Formula  Space group  System  Theory  Remark  Result  expt.
trigonal ordered Mg0.5Zn0.5Se  No. 156  (0001) plane strained biaxially by +2.4%  GGA-PBE  -  wavenumber of the lowest-lying optical phonon at the Brillouin zone centre (negative if imaginary) 57.23 1/cm; orientationally averaged electronic relative permittivity ε_r,∞ 5.949  -
tetragonal gadolinium oxytelluride  No. 139  -  WC  -  calculated bandgap energy 1.1 eV  -
monoclinic ordered PdSi0.25Ge0.75  No. 6  -  GGA-PBEsol  -  volumetric mass density 8.985 g/cm3; average nearest-neighbor distance ⟨d_NN⟩ 2.469 angstrom; cell length a 5.675 angstrom; lattice parameter b 3.539 angstrom; c-axis length 6.180 angstrom; lattice angle β of the conventional cell 90.03 degrees  -
InSb3Te6  -  sheet  BLYP  doubtful  ionization potential (IP) 4.7 eV  -
Sn3S2Se4  P3m1  +1.5% uniaxial strain along [1-100]  PBE+D3(BJ)  -  atomic volume 25 Å3/atom  -
monoclinic ordered Hf0.25Zr0.75O2  No. 6  (001) plane strained biaxially by +2.4%  LDA  doubtful  electron band mass 2.28 m0  -
Li  Fm-3m  +3% biaxial strain in the (111) plane, other dimensions held  PW91  -  electronic DOS in a window of about ±0.2 eV centered on the Fermi energy 0.502 states/eV per atom; average Fermi velocity 8.032 10⁵ m/s; strain energy per atom 3.989 meV atom⁻¹; mean biaxial stress (tension positive) 0.954 GPa  -
orthorhombic FeCoNi2  No. 47  -  SevenNet-0 (machine-learned potential)  -  Hill shear modulus 50.99 GPa; E_VRH 136.7 GPa; ν_VRH 0.340; polycrystalline longitudinal elastic wave velocity v_l 4.896 km/s; transverse acoustic velocity v_T in polycrystalline form 2.411 km/s; Debye temperature from elastic constants 362.5 K  -
rhombohedral ScGaAl2O6  No. 146  -  GGA-PBE  -  electron band mass 0.43 m0  -
Pb2ZrGeO6  I4mm  Amm2 order with 100% unlike pairs  LAK  doubtful  reciprocal of the direction-averaged inverse hole effective mass 0.567 m0  -
alumotantite (aluminum tantalate)  -  (001) plane strained biaxially by -1%  GGA-PBEsol  -  maximum first-shell bond length around aluminum 1.901 angstrom; lattice strain Δd/d_0 of the (001) planes 0.867 %  -
ordered In0.5Ga0.5Te  -  2D form  HSE06@PBE  -  calculated bandgap energy 1.8 eV  -
cubic ordered Ba0.5Sr0.5Hf0.5Ti0.5O3  No. 216  (110) plane strained biaxially by +3.6%  GGA-PBE  -  volumetric mass density 6.388 g/cm3; average nearest-neighbor distance ⟨d_NN⟩ 2.134 angstrom; d_min(O–first shell) 1.893 angstrom; maximum first-shell bond length around oxygen 2.311 angstrom; lattice strain Δd/d_0 of the (110) planes -2.235 %  -
GaVC2  P63mc  -  r²SCAN  -  atomic volume 12 Å3/atom  -
cubic ordered Mg0.75Cd0.25S  No. 221  -  GGA-PBE  -  cell length a 5.310 angstrom; volumetric mass density 3.477 g/cm3; average nearest-neighbor distance ⟨d_NN⟩ 2.655 angstrom  -
wurtzite aluminum nitride  -  -  GGA-PBE  -  cell length a 3.130 angstrom; c-axis length 5.018 angstrom; volumetric mass density 3.197 g/cm3; average nearest-neighbor distance ⟨d_NN⟩ 1.903 angstrom  a = 3.112, c = 4.981 Å (wurtzite), density 3.3 g/cm³ (ceramic, 99% purity)
GeSiS2Se2  C2  +0.5% uniaxial strain along [001]  mBJ  -  electron band mass 0.57 m0  -
orthorhombic Cu3Se2  No. 35  (001) plane strained biaxially by -3.6%  revPBE  -  electronic DOS in a window of about ±0.2 eV centered on the Fermi energy 0.763 states/eV per atom  -
W2MoVS8  Pmm2  +2% uniaxial strain along [001]  r²SCAN+rVV10  -  electronic DOS in a window of about ±0.4 eV centered on the Fermi energy 0.226 states/eV per atom  -
hexagonal Ag3ClBr2  No. 187  -  GGA-PBEsol  -  calculated bandgap energy 0.5 eV  -
tetragonal Ta2Be  No. 140  -  SevenNet-0 (machine-learned potential)  -  heat of formation -0.2 eV per atom  -
tetragonal MgCd2Sn3O6  No. 99  -  rev-vdW-DF2  -  cell length a 4.052 angstrom; c-axis length 13.00 angstrom; volumetric mass density 5.455 g/cm3; average nearest-neighbor distance ⟨d_NN⟩ 2.196 angstrom  -
cubic perovskite sodium tantalate  -  -  r²SCAN  doubtful; without LO-TO splitting  highest optical phonon frequency at Γ 594 1/cm  -
tetragonal Ir2ZnB2  No. 139  -3.6% (001) biaxial strain, out-of-plane dimension fixed  PET-OMAD-S+D3(BJ) (machine-learned potential)  without LO-TO splitting  highest optical phonon frequency at Γ 788 1/cm  -
monoclinic ordered Si0.5Ge0.5  No. 8  -  GFN1-xTB (tight binding)  -  atomic volume 23 Å3/atom  -
hexagonal Ge2SiC  No. 187  under an applied pressure of 4 GPa  rev-vdW-DF2  -  volumetric mass density 4.956 g/cm3; average nearest-neighbor distance ⟨d_NN⟩ 2.274 angstrom; d_min(Si–first shell) 2.312 angstrom; maximum first-shell bond length around silicon 2.312 angstrom; volumetric strain -29.76 %  -
Sc4InN5  I4/m  -2.4% biaxial strain in the (100) plane, other dimensions held  PET-OMat-S+D3(BJ) (machine-learned potential)  -  strain energy per atom 21.94 meV atom⁻¹; mean biaxial stress (tension positive) -13.53 GPa  -
orthorhombic ordered Mg0.8Cd0.2O  No. 71  under an applied pressure of 8 GPa  GGA-PBEsol  -  atomic volume 10 Å3/atom  -
tetragonal ordered Cd0.5Zn0.5Se  No. 115  -  optB88-vdW  -  calculated bandgap energy 0.6 eV  Cd0.5Zn0.5Se (alloy, F-43m): band gap 2.1 eV (experimental value quoted from Adachi's 2009 compilation)
Ti2FePt3  R-3m  -  GGA-PBEsol  doubtful  heat of formation -0.5 eV per atom  -
K2Na2OI2  I4/mmm  -  r²SCAN  doubtful  reciprocal of the direction-averaged inverse hole effective mass 1.610 m0  -
monoclinic HfO2  P21/c  -2% uniaxial strain along [010]  PET-OMAD-S (machine-learned potential)  -  atomic volume 11 Å3/atom  unstrained HfO2 (P21/c): volume 11.53 Å³/atom (diffraction)